Calculated properties

r²SCAN+rVV10 predicts that GeSe (germanium(II) selenide) (R-3m) (at a temperature of 300 K) has a frequency below which heat is carried in 100 nm grains (50%) of 63 cm-1 and a frequency below which heat is carried in 100 nm grains (90%) of 112 cm-1.
Experimentally, Ag3FeV2O8 (C2/c) has a volume of 12.84 Å³/atom (293 K, diffraction). r²SCAN+U gives Ag3FeV2O8 (C2/c) a volume of 12.8 Å³/atom.
r²SCAN+rVV10 predicts that chalcopyrite InAlAs2 (at a temperature of 300 K) has a median free path (heat carriers) of 380 nm, a median speed (heat carriers) of 2.4 km/s and a median lifetime (heat carriers) of 120 ps.
r²SCAN + spin-orbit coupling predicts that conduction-band electrons in magnesium tin oxide (Mg2Sn3O8) (P6_3mc) has a Seebeck coefficient at 600 K (doping 1e+18 per cm³) of -433 μV/K, a Seebeck coefficient at 600 K (doping 1e+19 per cm³) of -240 μV/K and a Seebeck coefficient at 600 K (doping 1e+20 per cm³) of -84 μV/K.